[r²SCAN] Au2AsPO8 (No. 5), +2.4% uniaxial strain along [010]: lattice parameter c = 7.771 angstrom, volumetric mass density = 5.848 g/cm³
[r2SCAN+rVV10] chromium hexafluoride (No. 148), at 4 GPa (remark: doubtful): lattice parameter c = 12.46 angstrom, ΔV/V = -12.53 %
[r²SCAN] CaOCl (No. 12) (remark: doubtful: two programs disagree under PBEsol): lattice parameter c = 9.161 angstrom
[HSE] rhombohedral bismuth ferrite (No. 161), -2% biaxial strain in the (10-10) plane: lattice parameter c = 13.70 angstrom, volumetric mass density = 8.440 g/cm³, mean distance to the closest neighbouring atom = 1.991 angstrom, shortest O nearest-neighbour distance = 1.934 angstrom, maximum first-shell bond length around oxygen = 2.655 angstrom, strain component in the direction normal to (10-10) = 2.118 % [expt.: unstrained BiFeO3 (R3c): density 8.4 g/cm³; unstrained BiFeO3 (rhombohedral R3c): a = 5.58, c = 13.874 Å (powder, XRD Rietveld)]
[r²SCAN] luzonite (Cu3AsS4), +3% uniaxial strain along [100]: lattice parameter c = 10.36 angstrom, volumetric mass density = 4.478 g/cm³, mean distance to the closest neighbouring atom = 2.273 angstrom, shortest Cu nearest-neighbour distance = 2.273 angstrom, maximum first-shell bond length around copper = 2.310 angstrom, average transverse strain = -1.108 % [expt.: unstrained Cu3AsS4 (I-42m): c = 10.44 Å; unstrained Cu3AsS4 (luzonite, I-42m): density 4.478 g/cm³ (X-ray density)]
[r²SCAN] Zr4GeC2S (No. 187) (remark: doubtful: two programs disagree under PBEsol): lattice parameter c = 12.95 angstrom
[HSE06+D3] NaH2N (No. 113) (remark: doubtful: two programs disagree under rVV10): lattice parameter c = 4.117 angstrom
[r²SCAN] CdCuOS (No. 129), +0.75% biaxial strain in the (100) plane: lattice parameter c = 9.025 angstrom, volumetric mass density = 5.679 g/cm³, mean distance to the closest neighbouring atom = 2.310 angstrom, shortest Cu nearest-neighbour distance = 1.928 angstrom, maximum first-shell bond length around copper = 1.941 angstrom, strain component in the direction normal to (100) = -0.489 %
[r²SCAN] Sc4PdNi2Cu (No. 166), -0.5% biaxial strain in the (10-10) plane: lattice parameter c = 22.12 angstrom, volumetric mass density = 5.907 g/cm³, mean distance to the closest neighbouring atom = 2.749 angstrom, shortest Cu nearest-neighbour distance = 2.735 angstrom, maximum first-shell bond length around copper = 2.776 angstrom, strain component in the direction normal to (10-10) = 0.464 %
[HSE] ordered Ge0.25Si0.75 (No. 122), -1.5% uniaxial strain along [100]: lattice parameter c = 11.03 angstrom, volumetric mass density = 3.164 g/cm³, mean distance to the closest neighbouring atom = 2.363 angstrom, shortest Ge nearest-neighbour distance = 2.397 angstrom, maximum first-shell bond length around germanium = 2.397 angstrom, average transverse strain = 0.413 %
[r²SCAN] Cs4TlCl5 (No. 79), +2.4% uniaxial strain along [100]: lattice parameter c = 6.942 angstrom, volumetric mass density = 3.656 g/cm³, mean distance to the closest neighbouring atom = 3.302 angstrom, shortest Tl nearest-neighbour distance = 2.986 angstrom, maximum first-shell bond length around thallium = 3.331 angstrom, average transverse strain = -0.668 %
[r²SCAN] D022 TaNi3, +2.4% biaxial strain in the (100) plane: lattice parameter c = 7.592 angstrom, volumetric mass density = 12.12 g/cm³, mean distance to the closest neighbouring atom = 2.540 angstrom, shortest Ni nearest-neighbour distance = 2.540 angstrom, maximum first-shell bond length around nickel = 2.647 angstrom, strain component in the direction normal to (100) = -2.869 % [expt.: unstrained TaNi3 (D022, I4/mmm): a = 3.627, c = 7.455 Å]
[r²SCAN] VNbWC3 (No. 107), +1% uniaxial strain along [100]: lattice parameter c = 13.04 angstrom, volumetric mass density = 9.727 g/cm³, mean distance to the closest neighbouring atom = 2.098 angstrom, shortest Nb nearest-neighbour distance = 2.103 angstrom, maximum first-shell bond length around niobium = 2.306 angstrom, average transverse strain = -0.271 %
[r²SCAN] ordered In0.25Ga0.75As0.5Sb0.5 (No. 160) (remark: doubtful: two programs disagree under PBEsol): lattice parameter c = 41.69 angstrom
[r²SCAN] rhombohedral double perovskite Ba2BiTaO6, +2% biaxial strain in the (10-10) plane: lattice parameter c = 15.01 angstrom, volumetric mass density = 7.886 g/cm³, mean distance to the closest neighbouring atom = 2.183 angstrom, shortest O nearest-neighbour distance = 1.994 angstrom, maximum first-shell bond length around oxygen = 2.008 angstrom, strain component in the direction normal to (10-10) = -2.425 %
[r²SCAN] YCoAl5 (P4/mmm), +1% uniaxial strain along [100]: lattice parameter c = 6.818 angstrom, volumetric mass density = 3.906 g/cm³, mean distance to the closest neighbouring atom = 2.603 angstrom, shortest Al nearest-neighbour distance = 2.448 angstrom, maximum first-shell bond length around aluminum = 2.999 angstrom, average transverse strain = -0.158 %
[HSE] NaAgCdGeSe4 (No. 82), -0.5% uniaxial strain along [100]: lattice parameter c = 10.79 angstrom, volumetric mass density = 4.729 g/cm³, mean distance to the closest neighbouring atom = 2.506 angstrom, shortest Cd nearest-neighbour distance = 2.664 angstrom, maximum first-shell bond length around cadmium = 2.665 angstrom, average transverse strain = 0.225 %
[GGA-PBEsol] rhombohedral Ca3SiO5 (R3m), -3.6% biaxial strain in the (10-10) plane: lattice parameter c = 24.16 angstrom, volumetric mass density = 3.273 g/cm³, mean distance to the closest neighbouring atom = 1.916 angstrom, shortest Ca nearest-neighbour distance = 2.241 angstrom, maximum first-shell bond length around calcium = 2.536 angstrom, strain component in the direction normal to (10-10) = 2.816 % [expt.: unstrained Ca3SiO5 (R, R3m): a = 7.057, c = 24.974 Å (single crystal, stabilized with Sr, single-crystal X-ray diffraction); unstrained Ca3SiO5 (hatrurite, R3m): density 3.139 g/cm³ (298 K)]
[r²SCAN] PdPtH6 (R-3), -0.8% biaxial strain in the (10-10) plane: lattice parameter c = 11.43 angstrom, volumetric mass density = 7.554 g/cm³, mean distance to the closest neighbouring atom = 1.680 angstrom, shortest Pd nearest-neighbour distance = 1.719 angstrom, maximum first-shell bond length around palladium = 1.724 angstrom, strain component in the direction normal to (10-10) = 0.655 %
[r²SCAN] tetragonal VIr, -0.5% biaxial strain in the (100) plane: lattice parameter c = 3.622 angstrom, volumetric mass density = 14.90 g/cm³, mean distance to the closest neighbouring atom = 2.650 angstrom, shortest Ir nearest-neighbour distance = 2.650 angstrom, maximum first-shell bond length around iridium = 2.747 angstrom, strain component in the direction normal to (100) = 0.335 % [expt.: unstrained VIr (tetragonally distorted CsCl type, P4/mmm): a = 2.74, c = 3.68 Å]
[r²SCAN] Mg2AgInSe4 (No. 121), +1.5% biaxial strain in the (100) plane: lattice parameter c = 11.95 angstrom, volumetric mass density = 4.452 g/cm³, mean distance to the closest neighbouring atom = 2.598 angstrom, shortest Ag nearest-neighbour distance = 2.673 angstrom, maximum first-shell bond length around silver = 2.673 angstrom, strain component in the direction normal to (100) = -2.148 %
[r²SCAN] LaLuCu2O2Se2 (P4mm), -1% biaxial strain in the (100) plane: lattice parameter c = 8.686 angstrom, volumetric mass density = 7.829 g/cm³, mean distance to the closest neighbouring atom = 2.360 angstrom, shortest Lu nearest-neighbour distance = 2.193 angstrom, maximum first-shell bond length around lutetium = 2.214 angstrom, strain component in the direction normal to (100) = 0.627 %
[r²SCAN] CsNaOsO4 (I-4), -0.5% biaxial strain in the (100) plane: lattice parameter c = 8.003 angstrom, volumetric mass density = 4.190 g/cm³, mean distance to the closest neighbouring atom = 2.052 angstrom, shortest Na nearest-neighbour distance = 2.316 angstrom, maximum first-shell bond length around sodium = 2.324 angstrom, strain component in the direction normal to (100) = 0.376 %
[r²SCAN] rhombohedral barium titanate, +1% uniaxial strain along [11-20]: lattice parameter c = 6.975 angstrom, volumetric mass density = 5.937 g/cm³, mean distance to the closest neighbouring atom = 2.067 angstrom, shortest Ti nearest-neighbour distance = 1.871 angstrom, average transverse strain = -0.285 % [expt.: unstrained BaTiO3 (R3m): a = 5.654, c = 6.954 Å (diffraction); unstrained BaTiO3 (tetragonal, P4mm): density 6.01 g/cm³ (single crystal)]